Simulation summary

GGA-PBEsol gives tetragonal La2Sb (I4/mmm) (+1.6% biaxial strain in the (001) plane) a lattice constant a of 4.646 Å, a lattice constant c of 17.83 Å, a density of 6.897 g/cm³, a mean distance to the nearest neighbour of 3.285 Å, a shortest distance from Sb to its first shell of neighbours of 3.285 Å and a longest distance from Sb to its first shell of neighbours of 3.379 Å. Measurements on unstrained La2Sb (I4/mmm) find a = 4.626, c = 18.06 Å (powder, 298 K, X-ray diffraction) and a density of 6.87 g/cm³ (298 K, X-ray density).
GGA-PBE gives Ga4Al2N5P (P3m1) (-1.2% biaxial strain in the (0001) plane) a strain normal to the (0001) plane of 0.583 %.
GGA-PBEsol gives a sheet of GeSe an ionization energy of 4.31 eV.
PET-OMAD-S (machine-learned potential) predicts that tetragonal RbTi2CP (P4mm) has an energy of formation of -0.42 eV/atom.
GGA-PBEsol predicts that MnCoGe (P63/mmc) (+1% biaxial strain in the (0001) plane) has a net moment of 0.97 μB/atom. Experimentally, unstrained MnCoGe (P63/mmc) has a net moment of 0.927 μB/atom.
WC gives rock salt SrS (Fm-3m) (+3% uniaxial strain along [001], other dimensions held) a lowest optical phonon at the zone centre (negative if imaginary) of 151.6 cm⁻¹.
RPBE predicts that trigonal ordered YSc1.5Ga0.5N3 (P3m1) (remark: doubtful: it includes the strain energy of another functional's geometry) has an energy of formation of -1.28 eV/atom.
GGA-PBE predicts that PbSiO4 (I-4) (remark: doubtful) has a hole mass (harmonic mean over directions) of 4.521 m_e.
optB88-vdW gives rhombohedral ordered Si0.5Ge0.5 (R-3m) (on the lattice of SiSn) a shear modulus (Hill average) of 33.32 GPa, a Young's modulus (Hill average) of 57.83 GPa, an elastic constant C11 of 60.85 GPa, an elastic constant C12 of -6.69 GPa, an elastic constant C13 of -8.38 GPa and an elastic constant C33 of 62.41 GPa.
HSE06 predicts that a sheet of MgCl2 has an electron affinity of 1.69 eV.
GGA-PBE predicts that a sheet of WCrO6 (remark: doubtful) has an electron affinity of 8.08 eV.
Tersoff (force field) gives 4H-Ge (at 8 GPa) an enthalpy relative to the diamond structure of 0.000 meV/atom.
GGA-PBE gives PAsO4 (Cmcm) a calculated smallest direct gap of 1.516 eV.
GGA-PBE predicts that In2Ga3Al3N8 (Cm) (+0.5% uniaxial strain along [001]) has an energy relative to the unstrained cell of 0.214 meV/atom and a uniaxial stress, positive in tension of 1.219 GPa.
PET-OMat-S (machine-learned potential) predicts that α-GeTe (R3m) (+1.5% biaxial strain in the (0001) plane) has an energy relative to the unstrained cell of 2.572 meV/atom and a mean in-plane stress, positive in tension of 1.002 GPa.
r²SCAN predicts that cubic YAl3N4 (P-43m) (at 4 GPa) has a volume of 11.9 Å³/atom.